Task: estimate the PBEsol result for Zn4NiZr5 (P4/mmm, No. 123).
Answer: E_f -0.3 eV atom⁻¹

Q: What does r2SCANh give for Sb2SeTe2 (Pnma)?
A: The calculated largest gap near EF is 0.897 eV and the calculated gap between the highest occupied and lowest unoccupied levels is 0.897 eV.
Experiment gives Sb2SeTe2 (alloy, R-3m) a band gap of 0.38 eV (4.2 K, infrared transmission).

Q: What does r2SCAN give for a N(O) center (next to 2 Cd, 1 Ga and 1 In) in GaInCdO4 (Cm, No. 8) (1/16 substitution)?
A: The a-axis length is 10.91 Å, the b-axis lattice constant is 6.167 Å, the lattice parameter c is 6.434 Å, the mean dopant-site bond length (CN = 4) is 2.145 Å and the volumetric strain based on volume per atom is 0.653 %.

Q: What does optB88-vdW give for a neutral Sb(i) center in AuBa2Sb (P4/mmm, No. 123) (32-atom cell, chemical potentials of the pure elements) (remark: doubtful: it includes the strain energy of another functional's geometry)?
A: The formation enthalpy is 1.6 eV.

Task: estimate the PET-OMAD-S (machine-learned potential) result for a neutral In(Al) center (site 3 of 6) in Al6InP4As3 (R3m, No. 160) (42-atom cell, chemical potentials of the pure elements).
Answer: formation enthalpy 0.6 eV

Task: estimate the HSE06 result for a neutral In(Co) center in CoInF6 (R-3, No. 148) (32-atom simulation cell).
Answer: net spin magnetization integrated over the cell 12 Bohr magnetons and max. atomic spin moment ms 3.333 Bohr magnetons

Task: estimate the HSE12s result for SnTl2HgI4 (C2/m, No. 12).
Answer: calculated min. direct gap 2.383 eV

Q: What does OFR2 give for Si substituting for Al (site 2 of 2) in Ag3CuAl2 (P3m1) (1 in 8)?
A: The density of states N(E) averaged over approximately EF ± 0.4 eV is 0.319 states/eV per atom.

Q: What does r2SCAN+D3(BJ) give for Ga substituting for Ti in ZrTiSe3Te (P3m1) (1 in 4)?
A: The a-axis length is 3.738 Å, the lattice parameter c is 12.63 Å, the mean dopant-site bond length (CN = 6) is 2.721 Å and the volumetric strain based on volume per atom is 1.481 %.

Task: estimate the PBEsol result for a (10-10)-oriented surface of In3PtIr2Mg3 (P-62m, No. 189) (19.7 Å thick film).
Answer: density of states N(E) averaged over approximately EF ± 0.2 eV 0.414 states/eV per atom

Q: What does r2SCAN+SOC give for a (100)-oriented surface of HgBeS2 (Pmn2_1, No. 31) (5.5 Å thick film) (remark: doubtful: it includes the strain energy of another functional's geometry)?
A: The surface formation energy is 0.4 J/m².

Task: estimate the GW (G0W0 from PBE) result for Ag2BiO3 (Pnn2) (remark: doubtful).
Answer: calculated largest gap near EF 1.118 eV
As measured, it has an optical gap of 1.25 eV (roughly, at an unstated temperature, by spectroscopic ellipsometry, on a polycrystal).